Computed values

Calculations on BaCuP (P63/mmc) (-0.5% uniaxial strain along [0001]) with PET-OMat-S (machine-learned potential) yield a volume of 23.7 Å³/atom.
With WC+SOC, we obtain for MoReS<sub>2</sub>Se<sub>2</sub> (Pm, monoclinic) a computed band gap of 0.00 eV.
With PBE+D3(BJ), we obtain for ordered MoS<sub>1.75</sub>Se<sub>0.25</sub> (P3m1, trigonal) ((0001) biaxial strain, ε = -1.5%) a strain normal to the (0001) plane of 0.533 %.
With GGA-PBE, we obtain for wurtzite MgO (P63mc) (remark: without LO-TO splitting) a highest zone-center phonon frequency of 516 cm-1. When MgO (rocksalt, Fm-3m) is measured, the highest zone-centre phonon is 396.5 cm⁻¹ (single crystal, 295 K, infrared reflectance).
With GFN1-xTB (tight binding), we obtain for Pb<sub>6</sub>SSe<sub>2</sub>Te<sub>3</sub> (C2/m, monoclinic) ((001) biaxial strain, ε = +3.6%) an energy relative to the unstrained cell of 17.84 meV/atom and a mean in-plane stress, positive in tension of 2.909 GPa.
Calculations on HfZr2N3 (C2/m) (-3% uniaxial strain along [001]) with r²SCAN yield a volume of 11.7 Å³/atom.
Calculations on Al2LuO6Y (R3) with GGA-PBEsol yield a mean electron effective mass of 0.44 m_e.
With r²SCAN, we obtain for Ti<sub>4</sub>PtNi<sub>3</sub>Si<sub>4</sub> (Pm, monoclinic) ((001) biaxial strain, ε = -1.2%) a lattice constant a of 6.115 Å, a lattice constant b of 3.632 Å, a lattice constant c of 7.136 Å, a density of 7.072 g/cm³, a mean distance to the nearest neighbour of 2.393 Å and a shortest distance from Si to its first shell of neighbours of 2.254 Å.
Calculations on SrTiO3 (R3m) with vdW-DF-cx+U (remark: doubtful) yield a computed band gap of 2.18 eV. In experiments on SrTiO3 (Pm-3m), the band gap is 3.2 eV (298 K).
Calculations on Se (C2/m, monoclinic) with r2SCAN+D3(BJ) yield a lattice constant a of 6.847 Å, a lattice constant b of 3.785 Å, a lattice constant c of 5.192 Å, a density of 5.851 g/cm³, a mean distance to the nearest neighbour of 2.636 Å and a β of the conventional cell of 92.18 °. Experiment gives Se (phase not stated) a density of 4800 kg/m³ (at STP).
Calculations on PbC<sub>5</sub> (P3m1, trigonal) with optB88-vdW yield a formation energy of 1.31 eV/atom.
Calculations on CuAlAsCl (R3m) with PBEsol+U yield a volume of 21.3 Å³/atom.
Calculations on Ti<sub>6</sub>BC<sub>3</sub> (Amm2, orthorhombic) (using the Mo<sub>6</sub>BC<sub>3</sub> cell parameters) with r²SCAN yield a density of states within about 0.2 eV of the Fermi level of 0.725 states/eV per atom.
With GLLB-SC, we obtain for Mg<sub>2</sub>Cd<sub>4</sub>S<sub>3</sub>Se<sub>3</sub> (P3m1, trigonal) (at p = 2 GPa) a hole mass (harmonic mean over directions) of 0.497 m_e.
Calculations on a sheet of ZnO (both in-plane lattice constants changed by +1.5%) with PBE+D3 yield an ionization energy of 4.35 eV.
Calculations on TaCrN<sub>2</sub> (P4/mmm, tetragonal) with HSE yield a net magnetic moment of 0.69 μB/atom.